We ran DFT (r2SCAN) on intermetallic MgZrIrTl (F-43m, No. 216) and found that its volume per atom is 18.3 A^3/atom.
We ran hybrid DFT (HSE06) on NaGaGeO4 (I-4, No. 82) and found that its volume per atom is 14.5 A^3/atom.
In experiments on SrO2 (I4/mmm) at ambient pressure, the volume is 13.76 Å³/atom (diffraction). When strontium oxide (SrO2) (Immm, No. 71) (external pressure of 5 GPa) is calculated with optB88-vdW, the volume per atom is 14.6 A^3/atom.
When copper aluminum germanide (CuAl6Ge2) (P-62m, No. 189) is calculated with OFR2, the volume per atom is 16.3 A^3/atom.
When Na3TaS2Se2 (Fmm2, No. 42) is calculated with r²SCANh, the volume per atom is 24.6 A^3/atom.
We ran PBEsol+D3(BJ)-ATM on Al3InPAsSb2 (Amm2, No. 38) and found that its volume per atom is 25.7 A^3/atom.
When intermetallic Ba2GaAl (R3m, No. 160) (under biaxial strain of +3% in the (0001) plane) is calculated with DFT (PBEsol), the volume per atom is 40.4 A^3/atom.
When Bi3SbS3Te3 (Pm, No. 6) is calculated with rVV10, the volume per atom is 31.0 A^3/atom.